Simulation summary

crystal; space group; system; experimental value; method; remark; result
MnFeCoGa; Pmm2; m/n superlattice, m = 2, n = 2; -; PET-OMat-S (machine-learned potential); -; bulk modulus K 145 GPa
RuWCo2; Pmm2; m/n superlattice, m = 1, n = 1; -; RPA@PBEsol; doubtful: it includes the strain energy of another functional's geometry; ΔH_f 0.1 eV per atom
Mn2Cu5Ni5; Pmm2; m/n superlattice, m = 1, n = 1; -; MACE-MPA-0 (machine-learned potential); not the ground state; "G_H 56.02 GPa; isotropic Young's modulus in the Voigt–Reuss–Hill (VRH) scheme 148.5 GPa; isotropic Poisson ratio (VRH) 0.326; longitudinal acoustic velocity (polycrystalline average) 5.070 km/s; v_t (polycrystal) 2.578 km/s; Debye temperature Θ_D from the average sound velocity 377.4 K"
HfWSi; Pnma; -; -; DFT (PBEsol); -; density of electronic states g(E) within roughly 0.4 eV on either side of the Fermi level 0.404 states/eV per atom
CrB-type VB; Cmcm; -; -; r2SCAN+rVV10; -; density of electronic states g(E) within roughly 0.4 eV on either side of the Fermi level 0.302 states/eV per atom
indium monosulfide; Pnnm; -; -; PBEsol+D3; doubtful: it relaxed to a cell whose proportions differ from the given one's by over 8%; direction-averaged hole mass m_h (harmonic mean) 0.303 m₀
ZrRu2SiGe; Pmmn; m/n superlattice, m = 2, n = 2; -; PBEsol+DMFT; -; "largest lasting magnetic moment of any d shell in the paramagnetic regime 0.039 Bohr magnetons; maximum equal-time d-shell moment 1.439 Bohr magnetons; quasiparticle mass enhancement factor m*/m_b 1.076"
MoWGe4; Cmmm; m/n superlattice, m = 1, n = 1; -; DFT (PBEsol); -; cell volume per atom 15 Å³/atom
BaSrCd2Bi2H2; P21/m; 2 + 2 superlattice; -; M08-SO; -; "optical absorption threshold at 10 per micron 3.539 eV; reflectance R at λ = 589 nm 26.11 %; RI at 589 nm 3.090; RI at 193 nm 1.688; extinction coefficient at 193 nm 3.027"
purple plague (AuAl2); Fm-3m; -; volume 18.00 Å³/atom (diffraction); DFT (r2SCAN); -; cell volume per atom 18 Å³/atom
Sr2Pd2Ga; Fdd2; -; -; DFT (r2SCAN); -; ΔH_f -0.7 eV per atom
BeCu2SiSe2S2; Pm; m/n superlattice, m = 2, n = 2; -; hybrid DFT (HSE06); doubtful: the cells may differ in a second way, such as a distortion that only some of them made, so their differences needn't come from the stated change; theoretical band gap 0.7 eV
Nb6InSn; Pm-3; 1 + 1 superlattice; -; DFT (r2SCAN); -; "ρ 8.805 g/cc; mean NN distance 2.712 Å; lattice constant a 5.303 Å; average bond length from Sn to its 12 closest atoms 2.959 Å; average bond length from In to its 12 closest atoms 2.970 Å"
AgCu2I4; P-42m; -; -; GFN1-xTB (tight binding); -; density of electronic states g(E) within roughly 0.4 eV on either side of the Fermi level 1.523 states/eV per atom
FeNi4Pt; Amm2; -; -; GAM; -; magnetization M 1.0 μB/atom
CuAlBr4; I-4; -; CuAlBr4 (P-42c): optical gap 4.39 eV (powder, diffuse reflectance onset); DFT (LDA); -; theoretical band gap 2.3 eV
cerium(III) oxide; P-3m1; -; -; DFT (PBEsol); -; max. atomic spin moment m_s 0.888 Bohr magnetons
V3Mo3RhGa; R-3; m/n superlattice, m = 2, n = 2; -; TM; -; ΔH_f -0.2 eV per atom
Cr6CoRh; P-4m2; m/n superlattice, m = 2, n = 2; -; MS0; doubtful: the cell isn't fully relaxed; "density of electronic states g(E) within roughly 0.4 eV on either side of the Fermi level 0.790 states/eV per atom; spin polarisation near the Fermi level 20.89 %; max. atomic spin moment m_s 1.347 Bohr magnetons"
CaYS2; P4/mmm; -; -; MACE-MPA-0 (machine-learned potential); -; "G_H 48.02 GPa; isotropic Young's modulus in the Voigt–Reuss–Hill (VRH) scheme 118.4 GPa; elastic constant C11 132.6 GPa; elastic constant C12 64.21 GPa; elastic constant C13 24.03 GPa; elastic constant C33 174.2 GPa"
W2Rh4CuNi; P4/nmm; m/n superlattice, m = 2, n = 2; -; DFT (r2SCAN); -; density of electronic states g(E) within roughly 0.4 eV on either side of the Fermi level 0.663 states/eV per atom
V6MoFe; Pm-3; -; -; DFT (LDA); doubtful: it includes the strain energy of another functional's geometry; ΔH_f -0.1 eV per atom
Ca2Mg4Se3S3; P2/m; m/n superlattice, m = 1, n = 1; -; DFT (LDA); doubtful; conduction-band effective mass 0.43 m₀
zircon lutetium orthovanadate; -; -; -; HSE06+BSE; doubtful; "lowest direct exciton binding energy 1.056 eV; index of refraction at 589 nm (excitons included) 2.199"